Computed values

As measured, InNbO4 (P2/c) has a volume of 11.96 Å³/atom (diffraction). At the r2SCAN level, InNbO4 (indium orthoniobate) in No. 15 shows a volume of 11.6 Å3/atom. At the r2SCAN+D3(BJ) level, WMoS2Se2 in No. 160 shows a volume of 19.1 Å3/atom. Experiment gives unstrained RhIn (Pm-3m) a volume of 16.32 Å³/atom (diffraction). At the OFR2 level, CsCl-type RhIn in Pm-3m (+0.5% biaxial strain in the (110) plane) shows a volume of 16.3 Å3/atom. At the rVV10 level, InAlTeS2 in No. 8 shows a volume of 26.6 Å3/atom. According to PBEsol, Co2PtPd in No. 123 (+0.5% uniaxial strain along [001]) has a volume of 12.8 Å3/atom. At the PBEsol level, Sr2AgBi in P4/mmm (P4/mmm order with 67% unlike pairs) shows a volume of 31.2 Å3/atom. According to r2SCAN, KAgO2 in No. 12 has a volume of 16.3 Å3/atom. At the PBEsol level, CaMg2Hf9C3 in No. 164 shows a volume of 18.6 Å3/atom. At the PBEsol level, AlBP2 in R3m shows a volume of 15.8 Å3/atom. At the PBEsol level, Ga4Al3P2As5 in No. 44 (at 3 GPa) shows a volume of 21.2 Å3/atom. At the r2SCAN level, Ru5Pt4 in No. 139 (+2% uniaxial strain along [110]) shows a volume of 14.4 Å3/atom. At the HSE06 level, Fe9Al2In in P-3m1 shows a volume of 13.6 Å3/atom. At the r2SCAN level, Ge7S5Se2 in R-3m shows a volume of 20.3 Å3/atom. At the PBEsol level, HfScIr2 in No. 225 shows a volume of 16.7 Å3/atom. At the r2SCAN level, Ba2AuAg3Ge4 in No. 115 (at 6 GPa) shows a volume of 21.4 Å3/atom. According to r2SCAN, CaCdNb4O12 in C2/m has a volume of 13.0 Å3/atom. Experiment gives C12H28NiP2Se4 (P21/c) at ambient pressure a volume of 10.85 Å³/atom (100 K, diffraction). According to r2SCAN+rVV10, C12H28NiP2Se4 in No. 14 (at 1.5 GPa) has a volume of 9.5 Å3/atom. According to SevenNet-l3i5+D3(BJ) (machine-learned potential), SnCl3F3Si in C2/m has a volume of 24.4 Å3/atom. According to PBEsol, EuCuTeF in No. 129 has a volume of 19.3 Å3/atom. At the r2SCAN+rVV10 level, Sn2GeSSe5 in No. 156 shows a volume of 24.6 Å3/atom. According to r2SCAN, Hf2SnGeO8 in Pmmn has a volume of 11.6 Å3/atom. When C6H16ClN (P31c) at ambient pressure is measured, the volume is 8.60 Å³/atom (120 K, diffraction). According to r2SCAN+D3(BJ), C6H16ClN in No. 159 (at 1 GPa) has a volume of 7.8 Å3/atom. At the r2SCAN level, Co2CuAl3 in No. 123 (+0.75% biaxial strain in the (100) plane) shows a volume of 11.9 Å3/atom. According to PBEsol, Be2SnGePAs3 in No. 1 has a volume of 20.2 Å3/atom.